GGA-PBEsol run on NaCaCoH6 [F-43m], on the lattice of NaSrCoH6 finished: theoretical E_g = 1.83 eV
PBEsol+SOC run on cubic Cr4AgCdSe8 [F-43m] finished: D(E) averaged from about 0.4 eV below to about 0.4 eV above E_F = 0.333 states/eV per atom, maximum spin magnetic moment on a single atom = 2.931 μ_B, maximum magnitude of the site-projected orbital moment = 0.013 μ_B
GGA-PBEsol run on rhombohedral PbZn3Te4 [R3m] finished: cell volume per atom = 31.6 Å³/atom
r²SCAN run on cubic Mn2RuSn [F-43m], spins parallel finished: magnetic moment per atom = 2.00 μB/atom
r²SCAN run on La6In2AlGe [F222] finished: cell volume per atom = 30.6 Å³/atom
HSE06+D3(BJ) run on trigonal Hf4ZrSSe9 [P3m1] finished: effective mass of electrons = 0.54 m_e
r²SCAN run on Ga2TeSe [Ima2], +1.5% biaxial strain in the (001) plane finished: cell volume per atom = 26.7 Å³/atom
HSE run on orthorhombic Ta4V2Ge5 [Ibam] finished: theoretical E_g = 0.00 eV
r²SCAN run on hexagonal UReB3 [P6_3/mmc], +1.2% biaxial strain in the (0001) plane finished: D(E) averaged from about 0.2 eV below to about 0.2 eV above E_F = 0.712 states/eV per atom, E(ε) − E(0) = 6.585 meV per atom, mean in-plane stress (negative in compression) = 7.329 GPa
DFT-LDA run on cubic W [Fd-3m] finished: cell volume per atom = 16.1 Å³/atom [expt.: W (Im-3m): volume 15.85 Å³/atom (298 K, diffraction)]
SevenNet-0 (machine-learned potential) run on monoclinic Ba2Au2Sn [C2/c] finished: B_0 = 33 GPa
MACE-MPA-0 (machine-learned potential) run on orthorhombic CuPdNi2Al2 [Amm2] finished: Hill shear modulus = 60.34 GPa, modulus of elasticity (Hill average) = 159.4 GPa, Poisson's ratio (Hill) = 0.321, longitudinal wave speed c_L in a polycrystal = 5.552 km/s, polycrystalline transverse sound velocity = 2.852 km/s, θ_D from elastic constants = 407.2 K
r²SCAN run on Cs2AgBr7 [I4/mmm] finished: effective mass of electrons = 0.25 m_e
PET-OMat-S (machine-learned potential) run on CoB2SnO6 [R-3] finished: cell volume per atom = 10.0 Å³/atom
HSE06+D3(BJ) run on monoclinic Bi6S2Te7 [C2/m], -3% biaxial strain in the (100) plane finished: theoretical E_g^dir = 1.012 eV
PBEsol+D3 run on triclinic C6H3F5O3Se [P-1], at 0.5 GPa finished: cell volume per atom = 10.4 Å³/atom
SOGGA11 run on tetragonal Ca4Mg4Si3Ge [I4mm], +1.5% biaxial strain in the (001) plane finished: E(ε) − E(0) = 2.432 meV per atom, mean in-plane stress (negative in compression) = 1.095 GPa
PET-OMAD-S (machine-learned potential) run on monoclinic Rb2K2AuBr2Cl [P2/m], +2.4% biaxial strain in the (001) plane finished: cell volume per atom = 37.6 Å³/atom
SevenNet-l3i5 (machine-learned potential) run on trigonal CuZrF6 [P-3] finished: enthalpy of formation = -2.80 eV atom⁻¹
TM run on monoclinic Au3AlSbP [P2_1/m] (remark: doubtful: it includes the strain energy of another functional's geometry) finished: enthalpy of formation = 0.01 eV atom⁻¹
PET-OMAD-S (machine-learned potential) run on tetragonal HfAu4 [I4/m] finished: cell volume per atom = 17.3 Å³/atom
MACE-MPA-0+D3(BJ) (machine-learned potential) run on trigonal Ga2TeS [P-3m1], P-3m1 order with 17% unlike pairs finished: E_rel (reference: P-3m1 ordering, 0% unlike pairs) = 2.141 meV per atom
r²SCAN run on monoclinic W5Cu [C2/m] finished: cell volume per atom = 15.5 Å³/atom
DFT-LDA run on monoclinic AgAuSnO2 [C2/c] (remark: doubtful: it relaxed to a cell whose proportions differ from the given one's by over 8%) finished: cell volume per atom = 15.5 Å³/atom